{"compound": "Ir3Si2", "space_group": "P-3m1", "method": "r²SCAN", "calculated energy gap including spin-orbit interaction [eV]": 0.00}
{"compound": "AgTa4S8", "space_group": "P6_3/mmc", "method": "r²SCAN", "calculated energy gap including spin-orbit interaction [eV]": 0.00}
{"compound": "skutterudite LaOs4Sb12", "method": "r²SCAN", "calculated energy gap including spin-orbit interaction [eV]": 0.00, "experimental value": "band gap = 0 eV (a metal, no gap)"}
{"compound": "Sc2ZrTe4", "space_group": "C2/m", "method": "HSE06", "calculated energy gap including spin-orbit interaction [eV]": 0.00}
{"compound": "Hf2RhGe2", "space_group": "C2/m", "method": "r²SCAN", "calculated energy gap including spin-orbit interaction [eV]": 0.00}
{"compound": "SrGaSb", "space_group": "Pnma", "method": "HSE06", "calculated energy gap including spin-orbit interaction [eV]": 0.00}
{"compound": "HgIn4Te3", "space_group": "Pmn21", "method": "HSE06", "calculated energy gap including spin-orbit interaction [eV]": 0.00}
{"compound": "Hf2PdAl2", "space_group": "P4/mbm", "method": "r²SCAN", "calculated energy gap including spin-orbit interaction [eV]": 0.00}
{"compound": "SrPtSi", "space_group": "P2_13", "method": "r²SCAN", "calculated energy gap including spin-orbit interaction [eV]": 0.00}
{"compound": "Rb2UOs3O12", "space_group": "C2", "method": "r²SCAN", "calculated energy gap including spin-orbit interaction [eV]": 0.00}
{"compound": "URuGa", "space_group": "P-62m", "method": "r²SCAN", "calculated energy gap including spin-orbit interaction [eV]": 0.00, "experimental value": "band gap = 0 eV (ZrNiAl type, a metal, no gap)"}
{"compound": "NiCrTe4", "space_group": "P2/m", "method": "r2SCAN+rVV10", "calculated energy gap including spin-orbit interaction [eV]": 0.00}
{"compound": "Hf2RhAg3", "space_group": "P4mm", "method": "r²SCAN", "calculated energy gap including spin-orbit interaction [eV]": 0.00}
{"compound": "Yb4As3", "space_group": "I-43d", "method": "r2SCAN+rVV10", "calculated energy gap including spin-orbit interaction [eV]": 0.00}
{"compound": "CaBi3O7", "space_group": "Pnma", "method": "HSE06", "calculated energy gap including spin-orbit interaction [eV]": 0.00}
{"compound": "Fe3Pt4Zn", "space_group": "Pmmm", "method": "r²SCAN", "calculated energy gap including spin-orbit interaction [eV]": 0.00}
{"compound": "Hf2Mn3Ni", "space_group": "R-3m", "method": "r²SCAN", "calculated energy gap including spin-orbit interaction [eV]": 0.00}
{"compound": "Ra2YCo3O7", "space_group": "P2/m", "method": "r2SCAN+U", "calculated energy gap including spin-orbit interaction [eV]": 0.00}
{"compound": "Ti4VSiSb2", "space_group": "I4/mcm", "method": "r²SCAN", "calculated energy gap including spin-orbit interaction [eV]": 0.00}
{"compound": "YHfCo4", "space_group": "F-43m", "method": "r²SCAN", "calculated energy gap including spin-orbit interaction [eV]": 0.00}
{"compound": "Cs8HBr4Cl3", "space_group": "R-3m", "method": "HSE06", "calculated energy gap including spin-orbit interaction [eV]": 4.10}
{"compound": "Pd3Au2Ga2", "space_group": "C2/m", "method": "r²SCAN", "calculated energy gap including spin-orbit interaction [eV]": 0.00}
{"compound": "Ba2MgAu6Si", "space_group": "R-3m", "method": "r²SCAN", "calculated energy gap including spin-orbit interaction [eV]": 0.00}
{"compound": "KRhU2S4", "space_group": "Cmcm", "method": "r²SCAN", "calculated energy gap including spin-orbit interaction [eV]": 0.00}